DFT results

PET-MAD-S 1.6 (machine-learned potential) run on InGaPAs (R3m) finished: formation enthalpy = -0.4 eV/atom
rev-vdW-DF2 run on tetragonal AlCuZr2 (I4/mmm) (remark: doubtful: it includes the strain energy of another functional's geometry) finished: formation enthalpy = -0.3 eV/atom
DFT-PBEsol run on Ga5P3As2 (Imm2) finished: formation enthalpy = -0.4 eV/atom
DFT-r2SCAN run on YIr (P63/mmc) finished: formation enthalpy = -0.8 eV/atom [measured: YIr (Pm-3m): formation enthalpy -132 kJ/mol (powder, direct synthesis calorimetry at 1473 K)]